{"compound": "CdP14Sn", "space_group": "Pnma", "method": "r2SCAN", "incompressibility [GPa]": 26}
{"compound": "HgI2In2S3", "space_group": "C2", "method": "r²SCAN+rVV10", "incompressibility [GPa]": 24}
{"compound": "BBeO5Ta", "space_group": "P4/nmm", "method": "r2SCAN", "incompressibility [GPa]": 192}
{"compound": "HNa3Te", "space_group": "Pm-3m", "method": "r2SCAN", "incompressibility [GPa]": 26}
{"compound": "KLa2Mn2O7", "space_group": "I4/mmm", "method": "r2SCAN", "incompressibility [GPa]": 164}
{"compound": "C4NiTa4", "space_group": "I4/m", "method": "PBEsol", "incompressibility [GPa]": 234}
{"compound": "As2Fe2K", "space_group": "I4/mmm", "method": "r2SCAN", "incompressibility [GPa]": 36, "experiment": "bulk modulus 40 GPa (tetragonal ThCr2Si2-type, powder, 300 K, high-pressure synchrotron XRD)"}
{"compound": "Cs2In2S3Te", "space_group": "C2/c", "method": "r²SCAN+rVV10", "incompressibility [GPa]": 26}
{"compound": "MgPt2Sc", "space_group": "P4/mmm", "method": "r²SCAN+rVV10", "incompressibility [GPa]": 148}
{"compound": "SiTiZn3", "space_group": "P4/nmm", "method": "r2SCAN", "incompressibility [GPa]": 117}
{"compound": "CaDy3Mn4B16", "space_group": "Pm", "method": "r2SCAN", "incompressibility [GPa]": 189}
{"compound": "LaO6PtTa", "space_group": "P312", "method": "r2SCAN", "incompressibility [GPa]": 151}
{"compound": "O12W3Y2", "space_group": "Pba2", "method": "r2SCAN", "incompressibility [GPa]": 48}
{"compound": "Zr7N6H2", "space_group": "P63/mmc", "method": "r2SCAN", "incompressibility [GPa]": 236}
{"compound": "BiVO4", "space_group": "Pbcn", "method": "r²SCAN+U", "incompressibility [GPa]": 89, "experiment": "BiVO4 (C2/c): bulk modulus 150 GPa"}
{"compound": "tetradymite-type Bi2Se2Te", "method": "r2SCAN", "incompressibility [GPa]": 23}